{"formula": "orthorhombic SiO2", "sg": "Pnma, #62", "xc": "WC", "computed min. direct gap [eV]": 6.038, "observed": "SiO2 (P42/mnm): optical gap = 8.75 eV (single crystal, 290 K, optical absorption threshold)"}
{"formula": "NbIrPb", "sg": "F-43m", "xc": "r²SCAN", "remark": "doubtful", "hole effective mass (harmonic mean over directions) [m_e]": 0.688}
{"formula": "tetragonal CdAgAsO4", "sg": "I-4, #82", "xc": "MACE-MPA-0 (machine-learned potential)", "incompressibility [GPa]": 34}
{"formula": "cubic ZrGe", "sg": "Fm-3m, #225", "xc": "OFR2", "volume [Å3/atom]": 20}
{"formula": "tetragonal InZrSc2", "sg": "P4/mmm, #123", "xc": "MACE-MPA-0 (machine-learned potential)", "volume [Å3/atom]": 23}
{"formula": "tetragonal CdZn2BeSe4", "sg": "P-42m, #111", "xc": "AM05", "orientationally averaged electronic relative permittivity ε_r,∞": 7.009, "orientationally averaged refractive index in the long-wavelength limit": 2.647}
{"formula": "rhombohedral AgKN2S6", "sg": "R3m, #160", "xc": "LDA", "near-Fermi-level density of states (DOS, window half-width ≈ 0.4 eV) [states/eV per atom]": 0.425}
{"formula": "Zr2NbPd", "sg": "P4/mmm", "xc": "GGA-PBEsol", "enthalpy of formation [eV/atom]": -0.3}
{"formula": "LiMgAu2", "sg": "Cmmm", "xc": "r²SCAN", "near-Fermi-level density of states (DOS, window half-width ≈ 0.4 eV) [states/eV per atom]": 0.259, "highest Γ-point phonon frequency of the simulation cell [cm-1]": 371.9}
{"formula": "cubic Ca6Ge2O", "sg": "Fm-3m, #225", "xc": "HSE", "remark": "without LO-TO splitting", "ω_max(Γ) [cm-1]": 357}
{"formula": "rhombohedral GeVTe3", "sg": "R-3, #148", "case": "on the lattice of GeCrTe3", "xc": "LDA", "net magnetization [μ_B/atom]": 0.4}
{"formula": "rhombohedral In4C3", "sg": "R-3m, #166", "xc": "r²SCAN", "frequency of the lowest Γ-point optical mode (negative values denote imaginary frequencies) [cm-1]": 65.14}